When Rb2PdC2 (P-3m1) is measured, the volume is 26.30 Å³/atom (diffraction).
Q: What does MACE-MPA-0 (machine-learned potential) give for Rb2PdC2 (space group P-3m1)?
A: The volume is 26 Å³ per atom.

As measured, unstrained TiSi2 (Fddd) has a volume of 14.14 Å³/atom (diffraction).
Q: What does PET-OMat-S (machine-learned potential) give for C54 TiSi<sub>2</sub> (biaxially strained by +1% in the (001) plane)?
A: The volume is 14 Å³ per atom.

Task: estimate the DFT (PBEsol) result for trigonal Li<sub>2</sub>HfN<sub>2</sub> (space group P-3m1).
Answer: volume 10 Å³ per atom

Q: What does DFT (PBE) give for rhombohedral TaMoC<sub>2</sub> (space group R-3m) (at 3 GPa)?
A: The volume is 11 Å³ per atom.

Q: What does GFN1-xTB (tight binding) give for SiGe (space group P-6m2) (+0.8% uniaxial strain along [11-20])?
A: The volume is 23 Å³ per atom.

When In (I4/mmm) is measured, the volume is 25.49 Å³/atom (diffraction).
Q: What does DFT (PBEsol) give for bcc In?
A: The volume is 26 Å³ per atom.

Task: estimate the PET-OMAD-S (machine-learned potential) result for rhombohedral Nb<sub>4</sub>VC<sub>5</sub> (space group R-3m).
Answer: volume 11 Å³ per atom

Q: What does MACE-MPA-0 (machine-learned potential) give for MnNiGa2 (space group Fm-3m)?
A: The volume is 13 Å³ per atom.